Computed values

According to DFT-HSE06, GaAg2BO4 in #82 (-0.75% biaxial strain parallel to (001)) has a computed bandgap of 2.10 eV.
At the HISS+SOC level, Ge6S2SeTe3 in C2/m shows a computed bandgap of 0.56 eV.
According to DFT (LDA), Hf3C2P in #164 has a computed bandgap of 0.00 eV.
At the DFT-HSE06 level, Zn7CaO8 in #156 (+2.25% biaxial strain parallel to (10-10)) shows a computed bandgap of 2.68 eV.
According to HSEsol, NiIrCa2 in #160 (in the unit cell of Sr2IrNi) has a computed bandgap of 0.00 eV.
According to rev-vdW-DF2, AlAuTi in #187 has a computed bandgap of 0.00 eV.
Measurements on IrZrSi (Pnma) find a band gap of 0 eV (a metal, no gap). According to DFT-r2SCAN, IrZrSi in #62 has a computed bandgap of 0.00 eV.
In experiments on unstrained GeTe (R3m), the optical gap is 0.5 eV. At the GLLB-SC level, α-GeTe in #160 (+1% uniaxial deformation along [1-100]) shows a computed bandgap of 0.79 eV.
According to DFT-HSE06, TiBa2OS3 in #71 has a computed bandgap of 1.75 eV.
According to optB86b-vdW, I2Br in #5 has a computed bandgap of 0.94 eV.
At the LAK level, Zr2Se in #194 shows a computed bandgap of 0.00 eV.
According to DFT-PBEsol, CaAl2O4 in P21/m has a computed bandgap of 5.12 eV.